First-principles data

When Ba2Cu2SbP (space group P-6m2) is calculated with r²SCAN+rVV10, the formation enthalpy is -0.83 eV/atom.
When Ca2MgAu2 (space group P4/mbm) is calculated with DFT (r2SCAN), the electric field gradient Vzz at Ca is 1.57 ×10²¹ V/m², the asymmetry parameter η of the Ca EFG tensor is 0.64, the Ca quadrupolar coupling magnitude is 1.55 MHz, the highest-frequency Ca NQR line is 0.318 MHz, the electric field gradient Vzz at Mg is 1.17 ×10²¹ V/m² and the asymmetry parameter η of the Mg EFG tensor is 0.00.
We ran DFT (r2SCAN) on LaRhSi₃ (space group No. 107) and found that its DOS(EF) is 0.36 per eV per atom.
When Cu₂PdRhSc₄ (space group No. 166) is calculated with DFT (r2SCAN), the L* value is 68, the redness (a*) is 4, the color parameter b* is 14 and the chroma C* is 14.
When Pt5SiBi (space group P4/mmm) is calculated with DFT (r2SCAN), the unscreened free-carrier plasma energy ħω_p is 3.40 eV, the energy of the lowest plasmon mode is 20.59 eV, the solar absorptance αs (opaque) is 38 %, the daylight transmission at 10 nm thickness is 12 %, the width of the hyperbolic region is 0.00 eV and the average imaginary part of the interband relative permittivity (800–2500 nm) is 41.
When Ge₂HfZr₃ (space group No. 42) is calculated with DFT (r2SCAN), the incompressibility is 130 GPa.
We ran r²SCAN+rVV10 on Bi5O7I (space group C2/m) and found that its volume is 18.7 Å^3/atom. Experimentally, Bi5O7I (C2/m) has a volume of 18.93 Å³/atom (diffraction).
When BrCl₂Na₇O₂ (space group No. 139) is calculated with DFT (r2SCAN), the distance between the nearest sodium and oxygen atoms is 2.23 Å, the distance between the nearest sodium and chlorine atoms is 2.72 Å and the distance between the nearest sodium and bromine atoms is 3.16 Å.
We ran r²SCAN+U on CoO₄Pt (space group No. 14) and found that its Co atomic magnetic moment μ(Co) is 0.12 Bohr magnetons and its Pt atomic magnetic moment μ(Pt) is 0.24 Bohr magnetons.
When Sc₈Se (space group No. 189) is calculated with DFT (r2SCAN), the C_abs/V of a small sphere in water (400–700 nm) is 20 μm²/μm³ and the C_abs/V of a small sphere in water (700–1350 nm) is 5.0 μm²/μm³.
When Cs2B12Br12 (space group R-3) is calculated with r²SCAN+rVV10, the electron DOS mass mde is 0.59 m0, the conduction-band effective DOS at 300 K is 1.1e+19 cm^-3, the energy of the next conduction band above the lowest one is 2.19 eV, the hole effective mass mh* is 2.2 m0, the density-of-states mass md* for holes is 2.2 m0 and the effective DOS Nv (T = 300 K) is 8.3e+19 cm^-3.
When Li2RuTeO6 (space group Pnn2) is calculated with DFT (r2SCAN), the volume is 10.5 Å^3/atom.
When GaGe₂Ni₇ (space group No. 139) is calculated with DFT (r2SCAN), the Ge quadrupolar coupling magnitude is 0.512 MHz and the highest-frequency Ge NQR line is 0.085 MHz.
We ran DFT (r2SCAN) on FeN₂W (space group No. 194) and found that its average Bader volume of Fe is 8.9 Å^3, its average Bader volume of W is 10.5 Å^3 and its average Bader volume of N is 9.9 Å^3.
We ran DFT (r2SCAN) on CoLaNP (space group No. 129) and found that its mean net atomic charge of La from Bader analysis is 1.75 e, its mean net atomic charge of Co from Bader analysis is 0.02 e, its mean net atomic charge of P from Bader analysis is 0.17 e and its mean net atomic charge of N from Bader analysis is -1.94 e.
We ran DFT (r2SCAN) on LaPd₃Zn₂ (space group No. 191) and found that its interband imaginary permittivity ε″ at 3 eV is 8.9 and its interband imaginary permittivity ε″ at 5 eV is 6.6.
When P₃Re (space group No. 62) is calculated with DFT (r2SCAN), the Pugh's ductility index (B/G) is 1.31, the longitudinal wave speed cL is 7.02 km/s, the transverse elastic wave velocity vt is 4.32 km/s, the average elastic wave velocity vm is 4.77 km/s, the Debye temp. is 569 K and the minimum lattice contribution to the thermal conductivity is 1.4 W/(m K).
We ran r²SCAN+U on Br₈Na₂PuU (space group No. 10) and found that its theoretical direct band gap is 0.57 eV and its theoretical band gap with SOC is 0.59 eV.
We ran r²SCAN+rVV10 on Bi₃Ni (space group No. 204) and found that its interband imaginary permittivity ε″ at 3 eV is 16 and its interband imaginary permittivity ε″ at 5 eV is 5.4.
We ran hybrid DFT (HSE06) on LaMgNbO₆Sr (space group No. 82) and found that its theoretical direct band gap is 5.19 eV and its theoretical band gap with SOC is 5.15 eV.
We ran DFT (r2SCAN) on Sc2Fe2CP2 (space group C2/m) and found that its plasma energy ħω_p is 2.53 eV, its root-mean-square Fermi velocity is 2.60 ×10⁵ m/s, its resistivity–mean free path product (ρλ) is 21.6 ×10⁻¹⁶ Ω m², its lowest plasma frequency ωp is 2.06 eV, its ħω_p (max) is 2.92 eV and its resistivity–mean free path product along the best axis is 17.4 ×10⁻¹⁶ Ω m².
When Al₂FeZr₆ (space group No. 189) is calculated with DFT (r2SCAN) (remark: metallic, and in good metals electrons carry most of the heat), the Pugh's ductility index (B/G) is 1.96, the longitudinal wave speed cL is 5.35 km/s, the transverse elastic wave velocity vt is 2.94 km/s, the average elastic wave velocity vm is 3.28 km/s, the Debye temp. is 358 K and the minimum lattice contribution to the thermal conductivity is 0.84 W/(m K).
When Au₉PdPt₂ (space group No. 123) is calculated with DFT (r2SCAN), the C11 is 188 GPa, the C12 is 161 GPa, the C13 is 162 GPa, the C33 is 189 GPa, the C44 is 29.2 GPa and the C66 is 30.4 GPa.
When BClF₄O₂ (space group No. 9) is calculated with r²SCAN + SOC, the hole-band spin splitting is 0.00 meV and the conduction-electron spin splitting is 0.00 meV.